{"compound": "RbAu(IO3)4", "space_group": "C2", "expt.": "band gap 2.5 eV", "method": "r2SCAN+rVV10", "calculated band gap [eV]": 2.6}
{"compound": "La2Ca6O9", "space_group": "P-31m, no. 162", "method": "r2SCAN", "net magnetization [Bohr magnetons per atom]": 0.0}
{"compound": "CsTcO2HF2", "space_group": "Pnma, no. 62", "method": "r2SCAN", "ΔHf [eV atom⁻¹]": -2.1}
{"compound": "TaBiRb2O6", "space_group": "R-3m, no. 166", "method": "r2SCAN", "net magnetization [Bohr magnetons per atom]": 0.0}